P substituting for O (site 1 of 3) in Ta2O5 (space group Cmmm) (20% P) was studied in PBE, where its mean dopant-site bond length (CN = 2) equals 2.454 Å and its relative variation of the volume per atom equals 38.18 %.
Within PET-MAD-S 1.6 (machine-learned potential), the neutral point defect V_Si in Pd₆GeSi₂ (space group P31m, #157) (27-atom cell, from the pure elements) is found to have a formation energy of 1.38 eV.
Al substituting for Mo in MoRe3S4Te4 (space group R3m) (1 in 4) was studied in PBEsol, where its D(E) averaged from about 0.4 eV below to about 0.4 eV above EF equals 0.329 states/eV per atom.
Within SevenNet-l3i5 (machine-learned potential), the indium gallium antimonide InGaSb₂ (space group P3m1, #156) is found to have a compression modulus of 35 GPa.
Within PBE, intermetallic FePt₄Co₂Ni (space group P4̄m2, #115) is found to have a net spin moment of 1.05 μ_B/atom.
SnPb5C2Ge4 (space group C2) was studied in PBEsol, where its formation energy per atom equals 0.74 eV atom⁻¹.
Within PBEsol, the indium gallium telluride In₃GaTe₄ (space group I422, #97) (remark: doubtful: it includes the strain energy of another functional's geometry) is found to have an energy relative to the composition-weighted average of InTe and GaTe in their I4/mcm forms of 24.21 meV atom⁻¹.
The (11-20) surface of Ga5P3As2 (space group R3m) (7.9 Å film) was studied in r²SCAN+D4 (remark: doubtful: it includes the strain energy of another functional's geometry), where its surface formation energy equals 0.92 J/m^2.
ScS (space group Immm) (under -0.75% of biaxial strain in the (110) plane) was studied in LDA, where its D(E) averaged from about 0.4 eV below to about 0.4 eV above EF equals 0.506 states/eV per atom.
Within LDA, Ga4TeSeS2 (space group Cm) is found to have a conduction-band effective mass of 0.17 mₑ.
The neutral point defect Oᵢ in cristobalite-type boron orthophosphate (space group I4̄, #82) (48-atom cell, from the pure elements) was studied in PBE+D3(BJ) (remark: doubtful: it includes the strain energy of another functional's geometry), where its formation energy equals 2.73 eV.
The point defect Te_Se (site 1 of 2) in WSeS (tungsten sulfide selenide) (space group C2/m, #12) (1 in 8) was studied in HSE06, where its calculated widest DOS gap near the Fermi level EF equals 1.514 eV and its calculated highest occupied to lowest unoccupied eigenvalue gap equals 1.514 eV. Experiment gives WSeS (P3m1) an optical gap of 1.9 eV (film, 1 layer, 0 K, photoluminescence).